WC gives MnFeNi<sub>6</sub> [P4/mmm, No. 123] a magnetic moment of 1.19 μB/atom.
GGA-PBE gives BaPbGe<sub>2</sub>O<sub>6</sub> [P4/mmm, No. 123] a volume of 12.2 Å³/atom.
MACE-MPA-0 (machine-learned potential) gives In<sub>2</sub>YAlN<sub>4</sub> [I-4, No. 82] a formation energy of -0.66 eV/atom.
GGA-PBEsol gives YLuO<sub>3</sub> [P3m1, No. 156] a static dielectric constant of 19.0.
PW91 predicts that A15 Mo3Si [Pm-3n] has a shear modulus (Hill average) of 126.1 GPa, a Young's modulus (Hill average) of 323.9 GPa, an elastic constant C11 of 465.4 GPa, an elastic constant C12 of 142.6 GPa, an elastic constant C44 of 106.8 GPa and a Poisson's ratio (Hill average) of 0.284. Experimentally, Mo3Si (Pm-3n) has a Young's modulus of 294.2 GPa (293 K), a C11 of 505 GPa (single crystal, nanoindentation) and a C44 of 130 GPa (single crystal, nanoindentation).
r2SCAN meta-GGA gives monoclinic WP<sub>2</sub> (-2.4% uniaxial strain along [001]) a lattice constant a of 8.499 Å, a lattice constant b of 3.216 Å, a lattice constant c of 7.295 Å, a density of 9.324 g/cm³, a mean distance to the nearest neighbour of 2.378 Å and a shortest distance from W to its first shell of neighbours of 2.435 Å. Measurements on WP2 (alpha, monoclinic OsGe2-type, C2/m) find a = 8.49, b = 3.162, c = 7.456 Å (single crystal, single-crystal X-ray diffraction, on the paper's own axes). Measurements on unstrained WP2 (α, C2/m) find a density of 9.3 g/cm³.
DFT-LDA predicts that trigonal Te [P3121] (+1.5% uniaxial strain along [11-20]) has a lowest optical phonon at the zone centre (negative if imaginary) of 78.72 cm⁻¹.
BLYP predicts that Tl2VCS [P-6m2] has a volume of 22.5 Å³/atom.
HSE06 hybrid DFT gives BaSrTi<sub>2</sub>O<sub>6</sub> [Fm-3m, No. 225] (+3% uniaxial strain along [111]) a calculated band gap of 3.18 eV. Experiment gives Ba0.5Sr0.5TiO3 (alloy, Pm-3m) an optical gap of 3.2 eV (film, spin-coated at 8000 rpm on Si, annealed at 850 C, Tauc plot from reflectance).
PET-OMat-S (machine-learned potential) predicts that In6AlSb7 [R3] (-3.6% biaxial strain in the (0001) plane) has a volume of 33.7 Å³/atom.
WC gives Ag<sub>2</sub>Cu<sub>2</sub>SeTe [P4mm, No. 99] a density of states within about 0.2 eV of the Fermi level of 0.136 states/eV per atom.
HSE06@PBE gives BaFCl [P4/nmm] (+0.75% biaxial strain in the (001) plane) a calculated band gap of 6.85 eV.
PET-OMat-S (machine-learned potential) gives a two-dimensional crystal of VSn<sub>2</sub>PtS<sub>8</sub> (+0.8% biaxial strain in its plane) an energy relative to the unstrained cell of 1.230 meV/atom and a mean in-plane stress, positive in tension of 0.646 N/m.
GGA-PBE predicts that IrCo<sub>2</sub> [P3m1, No. 156] (-3% biaxial strain in the (0001) plane, other dimensions held) has a mean distance to the nearest neighbour of 2.497 Å, a shortest distance from Co to its first shell of neighbours of 2.425 Å and a longest distance from Co to its first shell of neighbours of 2.593 Å.
GGA-PBEsol predicts that ZnSiO<sub>3</sub> [R32, No. 155] (+2% biaxial strain in the (0001) plane, other dimensions held) has a calculated smallest direct gap of 3.098 eV.
GW (G0W0 from PBEsol) gives In<sub>3</sub>GaS<sub>6</sub> [R3, No. 146] (+1.5% uniaxial strain along [11-20]) (remark: doubtful: the step to a band edge, which was taken from another method's bands, may not hold here) a calculated band gap of 0.64 eV.
DFT-LDA predicts that AlN (-2.4% biaxial strain in the (0001) plane) has a lattice constant a of 3.020 Å, a lattice constant c of 5.024 Å, a density of 3.430 g/cm³, a mean distance to the nearest neighbour of 1.854 Å, a shortest distance from Al to its first shell of neighbours of 1.854 Å and a longest distance from Al to its first shell of neighbours of 1.882 Å. As measured, unstrained AlN (hexagonal, P63mc) has a density of 3.26 g/cm³ (theoretical). As measured, unstrained AlN (wurtzite, P63mc) has a = 3.112, c = 4.982 Å.
HSEsol predicts that TiSiO<sub>4</sub> [C2, No. 5] (+0.5% biaxial strain in the (001) plane) has a calculated band gap of 5.44 eV.
r2SCAN meta-GGA predicts that TiTaVSi<sub>6</sub> [P2, No. 3] (+1% uniaxial strain along [010]) has a volume of 13.8 Å³/atom.
PET-OMat-S+D3(BJ) (machine-learned potential) predicts that Na<sub>2</sub>SbNO<sub>6</sub> [R32, No. 155] has a lowest optical phonon at the zone centre (negative if imaginary) of 80.12 cm⁻¹.
GGA-PBE gives Rh<sub>2</sub>CoZn<sub>5</sub> [P-1, No. 2] a calculated gap between filled and empty bands at the mesh's k-points, which can be wider than the band gap (0 if under 0.1 eV) of 0.00 eV.
GGA-PBE gives CaV2O6 [C2/m] (at 6 GPa) a volume of 11.9 Å³/atom.
r2SCAN+D3(BJ) predicts that klockmannite CuSe [P63/mmc] has a formation energy of -0.16 eV/atom. Experimentally, CuSe (P63/mmc) has a formation enthalpy of -39.6 kJ/mol (at 298 K, by calorimetry).
LDA (VWN) gives Zr<sub>2</sub>TaNbSi<sub>4</sub> [P2/m, No. 10] a density of states within about 0.2 eV of the Fermi level of 0.602 states/eV per atom.